{"formula": "TiPt₂NiSi₄", "sg": "No. 6", "case": "+2% uniaxial deformation along [010]", "xc": "PBE", "volume [Å³ per atom]": 14.9}
{"formula": "Ba₃ZrTi₂O₉", "sg": "No. 99", "case": "at a pressure of 10 GPa", "xc": "MACE-MPA-0 (machine-learned potential)", "volume [Å³ per atom]": 13.2}
{"formula": "MnFe₂CoNi₈", "sg": "No. 12", "xc": "SevenNet-0 (machine-learned potential)", "volume [Å³ per atom]": 11.1}
{"formula": "KLaTi₂O₆", "sg": "No. 38", "xc": "PET-MAD-S 1.6 (machine-learned potential)", "volume [Å³ per atom]": 11.9}
{"formula": "ordered In₀.₅Al₀.₅P", "sg": "No. 115", "case": "+1% uniaxial deformation along [001]", "xc": "SevenNet-0 (machine-learned potential)", "volume [Å³ per atom]": 23.5}
{"formula": "ordered Sn₀.₀₆₂₅Si₀.₂₅Ge₀.₆₈₇₅", "sg": "No. 6", "case": "biaxial ε∥ = +1%, (010) plane", "xc": "r2SCAN", "volume [Å³ per atom]": 23.1}
{"formula": "RuWO5", "sg": "Amm2", "xc": "r2SCAN", "volume [Å³ per atom]": 12.9}
{"formula": "PbZnS2", "sg": "R-3m", "xc": "PBEsol", "volume [Å³ per atom]": 20.4}
{"formula": "ordered ZnS₀.₂₅Se₀.₇₅", "sg": "No. 8", "xc": "LDA", "volume [Å³ per atom]": 20.7}
{"formula": "LaTaO4", "sg": "P2/c", "xc": "MACE-MPA-0 (machine-learned potential)", "volume [Å³ per atom]": 14.1, "experiment": "LaTaO4 (Cmc21): volume 13.72 Å³/atom (diffraction)"}
{"formula": "MnCoNi₆", "sg": "No. 123", "case": "biaxial ε∥ = +3%, (001) plane", "xc": "MEAM (force field)", "volume [Å³ per atom]": 11.4}
{"formula": "WMo₂N₃", "sg": "No. 194", "case": "biaxial ε∥ = -0.8%, (0001) plane", "xc": "PBEsol", "volume [Å³ per atom]": 9.7}
{"formula": "TiAgAl", "sg": "P3m1", "xc": "EAM (force field)", "volume [Å³ per atom]": 17.4}
{"formula": "W₅Ge₃", "sg": "No. 193", "case": "biaxial ε∥ = +2.25%, (0001) plane", "xc": "PBEsol", "volume [Å³ per atom]": 15.5}
{"formula": "ordered Al₀.₅In₀.₅N", "sg": "No. 187", "xc": "PBE+D3(BJ)", "volume [Å³ per atom]": 17.4}
{"formula": "PbCd₂ZnSe₄", "sg": "No. 156", "case": "at a pressure of 4.5 GPa", "xc": "PET-OMAD-S (machine-learned potential)", "volume [Å³ per atom]": 26.4}